Calculated properties

CuBS<sub>2</sub> (I-42d), (100) plane strained biaxially by -1.6% | r2SCAN | theoretical energy gap 1.9 eV; vs measured: unstrained CuBS2 (I-42d): band gap = 3.61 eV (powder, UV-Vis diffuse reflectance)
BiCuSb (I4mm) | sX-LDA | theoretical energy gap 0.0 eV